Crystal & Space group & Case & Method & Remark & Result & experimental value \\
\hline
ordered GaAs$_{0.75}$P$_{0.25}$ & P$\bar{4}$3m, #215 & - & DSH & - & calculated E$_{g}$ 1.86 eV & GaAs0.75P0.25 (alloy, F-43m): band gap 1.72 eV (film, photoluminescence) \\
YAl$_{2}$Ge$_{2}$ & P$\bar{3}$m1, #164 & - & r2SCAN & - & cell volume per atom 20.7 Å³/atom & volume 20.52 Å³/atom (diffraction) \\
Na2CsNbO4 & I-42m & -2% biaxial strain in the (001) plane & BLYP+D3(BJ) & - & energy difference ΔE with respect to the unstrained lattice 4.488 meV per atom; mean biaxial stress (tension positive) -2.057 GPa & - \\
Ni$_{3}$In & I4/mmm, #139 & - & LDA & - & density of electronic states g(E) within roughly 0.2 eV on either side of the Fermi level 1.265 states/eV per atom; mean magnitude of the group velocity on the Fermi surface 2.031 10⁵ m/s & - \\
Na$_{3}$AuO & Pm$\bar{3}$m, #221 & biaxially strained by +3% in the (001) plane, cell otherwise fixed & PBEsol & - & energy difference ΔE with respect to the unstrained lattice 8.134 meV per atom; mean biaxial stress (tension positive) 2.164 GPa & - \\
In$_{4}$GeO$_{8}$ & C2/m, #12 & - & r2SCAN & doubtful & m$_{h}$* (harmonic average over directions) 5.428 m0 & - \\
Mg3BN3 & P4/mmm & +3% biaxial strain in the (001) plane, other dimensions held & vdW-DF-cx & - & energy difference ΔE with respect to the unstrained lattice 16.16 meV per atom; mean biaxial stress (tension positive) 7.559 GPa & - \\
Mo$_{3}$Ru & P4/mmm, #123 & - & AM05 & - & density of electronic states g(E) within roughly 0.2 eV on either side of the Fermi level 1.160 states/eV per atom; mean magnitude of the group velocity on the Fermi surface 3.530 10⁵ m/s & - \\
layered hexagonal MgMoN$_{2}$ & - & under an applied pressure of 6 GPa & PET-OMAD-S (machine-learned potential) & - & cell volume per atom 9.4 Å³/atom & MgMoN2 (P63/mmc) at ambient pressure: volume 9.68 Å³/atom (298 K, diffraction) \\
α-quartz SiO$_{2}$ & P3$_{2}$21, #154 & [0001] axis strained uniaxially by +1% & PBEsol & without LO-TO splitting & highest Γ-point phonon frequency 1137 1/cm & unstrained SiO2 (P3221): highest zone-centre phonon 1157 cm⁻¹ (1.5 K, infrared reflectivity fit) \\
Ta2Au & Fmmm & on the lattice of Ta2Pd & r2SCAN & - & avg. NN distance r$_{NN}$ 2.804 Å; ⟨d⟩ from the Au site to its 12 NNs 2.881 Å & - \\
Ni$_{2}$Cu & P$\bar{3}$m1, #164 & - & r2SCAN & - & lattice parameter along the a axis 2.475 Å; c 6.102 Å; density 9.279 g/cc; avg. NN distance r$_{NN}$ 2.455 Å; average distance from Cu to its 12 nearest neighbors 2.491 Å & - \\